As measured, NbOBr3 (phase not stated) has a formation enthalpy of -179.3 kcal/mol (298 K). Within vdW-DF3-opt2, NbOBr<sub>3</sub> [C2] (without spin polarization) is found to have an energy of formation of -1.35 eV per atom. Within r2SCAN+D4, GeNBr(010) [Pca2<sub>1</sub>] is found to have an ionization potential of 7.08 eV. Cs<sub>2</sub>CrCl<sub>4</sub>F<sub>2</sub> [C2/m] was studied in r2SCAN+U+rVV10 (remark: the magnetic order is undecided), where its net moment equals 0.00 μB per atom. Within HSE06, Ba<sub>3</sub>BeMn<sub>2</sub>O<sub>6</sub> [C2] is found to have a calculated band gap of 2.82 eV. Within GGA-PBEsol, KCuAlF<sub>6</sub> [P4mm] is found to have a width of the frontier d band of 2.96 eV, a strongest hopping in the frontier d bands of 0.390 eV, a dimensions in which the strong hoppings join the ions of 2 and a spread of the frontier d orbitals' levels of 1.04 eV. As measured, EuSe (Fm-3m) has a saturation moment per atom of 3.35 μB (NaCl type, 0 K, ferromagnetic state in applied field). rock-salt EuSe was studied in HSE06, where its net moment equals 3.50 μB per atom. LiMnTiO<sub>4</sub> [C2/m] was studied in r2SCAN+U, where its largest atomic moment equals 4.15 μB, its magnetisation equals 0.00 T and its lead of parallel spins over the best other order equals -22 meV per magnetic atom. Within r²SCAN, NaInSn2Sb4 [I-42m] is found to have a volume of 36.5 Å³ per atom. Measurements on NaCrO2 (R-3m) find a formation enthalpy of -208.9 kcal/mol (298 K). NaCrO2 [I-4] was studied in r²SCAN, where its energy of formation equals -1.93 eV per atom. MnHf(BO<sub>3</sub>)<sub>2</sub> [C2] was studied in r2SCAN+U, where its volume equals 10.3 Å³ per atom. Li<sub>2</sub>CuHfO<sub>4</sub> [C2/m] was studied in r²SCAN, where its largest atomic moment equals 0.60 μB, its magnetisation equals 0.00 T and its lead of parallel spins over the best other order equals -58.5 meV per magnetic atom. Within r²SCAN, Na<sub>5</sub>VO<sub>4</sub>(SO<sub>4</sub>) [P2<sub>1</sub>] is found to have an energy above competing phases of 32 meV/atom. Within r²SCAN, NaAuSO<sub>4</sub> [C2/c] is found to have a net moment of 0.00 μB per atom. Li<sub>2</sub>Ba [Imma] was studied in r²SCAN, where its volume equals 37.1 Å³ per atom. RbFe<sub>2</sub>F<sub>6</sub> [Fmmm] was studied in r2SCAN+U, where its largest atomic moment equals 3.83 μB, its magnetisation equals 0.00 T and its size of the spin polarisation at Fermi level equals 0.0 %. Within r2SCAN+D4, Hf<sub>2</sub>S [P6<sub>3</sub>/mmc] is found to have a volume of 19.0 Å³ per atom. Within GGA-PBE, Sr<sub>2</sub>BiScO<sub>6</sub> [P2<sub>1</sub>/c] is found to have a density of 6.14 g/cm³, an energy above competing phases of -48 meV/atom and a cohesive energy of 5.28 eV/atom. EuTa<sub>2</sub>O<sub>6</sub> [P4/mmm] was studied in r²SCAN, where its density equals 8.23 g/cm³, its cohesive energy equals 7.17 eV/atom and its states at Fermi level equals 0.30 per eV per atom. Within r²SCAN, Zr<sub>4</sub>Al<sub>11</sub> [I4/mmm] is found to have a calculated band gap of 0.00 eV. Within r2SCAN+D4, GeCF<sub>8</sub> [F-43m] is found to have a volume of 15.6 Å³ per atom. Ni<sub>9</sub>O<sub>8</sub>F<sub>2</sub> [C2/m] was studied in r2SCAN+U, where its largest atomic moment equals 1.68 μB and its lead of parallel spins over the best other order equals -91 meV per magnetic atom. MnScO<sub>3</sub> [Pnma] was studied in r2SCAN+U, where its calculated band gap equals 0.24 eV. Experiment gives BiCuS2 (Pnma) a volume of 21.85 Å³/atom (diffraction). BiCuS2 [Pnma] was studied in r2SCAN+rVV10, where its volume equals 21.6 Å³ per atom. Cs2CuSbSe4 [Fddd] was studied in r2SCAN+rVV10, where its net moment equals 0.00 μB per atom. Within r2SCAN+rVV10, VHSe<sub>2</sub> [P6<sub>3</sub>/mmc] (without spin polarization) is found to have a volume of 15.1 Å³ per atom. Within r2SCAN+U+V (U and V by linear response), CsFeF<sub>4</sub> [P4/mmm] (element: Fe) is found to have a largest moment of an atom by r2SCAN+U+V of 4.02 μB. Hf<sub>2</sub>NbTe<sub>2</sub> [I4/mmm] was studied in r2SCAN+rVV10, where its calculated band gap equals 0.00 eV. SrPdS<sub>2</sub> [Cmcm] was studied in r2SCAN+rVV10, where its volume equals 23.0 Å³ per atom. Within GGA-PBE, TbMg<sub>8</sub> [P-3m1] (without spin polarization) is found to have a bulk modulus of 35 GPa. Within the learned potential PET-MAD, at its own relaxed structure and not DFT's, Mg<sub>3</sub>PtAl [P2<sub>1</sub>3] is found to have a volume, as a learned potential alone relaxes it of 17.72 Å³ per atom, a formation energy, as a learned potential alone relaxes it of -0.552 eV per atom and an energy above rivals, as a learned potential alone relaxes it of 49 meV per atom. KAuBi [P6<sub>3</sub>/mmc] was studied in HSE06, where its calculated band gap equals 0.00 eV. Within HSE06, CsLiCdSe<sub>2</sub> [I-4m2] is found to have a calculated band gap of 2.62 eV.